Calculated properties

Ti7Nb8PdC16 (P-1, triclinic) by DFT-r2SCAN -> calculated band-gap energy 0.00 eV
CdZn3Se4 (P-43m) by DFT-HSE06 -> calculated band-gap energy 2.11 eV; vs expt.: CdZn3Se4 (alloy, F-43m): band gap = 2.46 eV (film, 15 K, photoluminescence)
MoIn7Ga8Sb16 (I-42m, tetragonal) by DFT-HSE06 -> calculated band-gap energy 0.36 eV
BaIn2Sb4 (Pnma, orthorhombic) by DFT-HSE06 -> calculated band-gap energy 0.56 eV; vs expt.: band gap = 0.1 eV (approximate)
TlNbOBr4 (C2, monoclinic) by DFT-HSE06 -> calculated band-gap energy 1.78 eV
CaTi2F10 (C2/m, monoclinic) by PBE0 -> calculated band-gap energy 7.40 eV
Ca12(SeO)(O2)5F12 (P1, triclinic) by DFT-HSE06 -> calculated band-gap energy 4.48 eV
molybdenum trioxide (MoO3) (Pbcn, orthorhombic) by DFT-HSE06 -> calculated band-gap energy 2.69 eV; vs expt.: MoO3 (orthorhombic, Pnma): band gap = 3.03 eV (powder, UV-vis diffuse reflectance)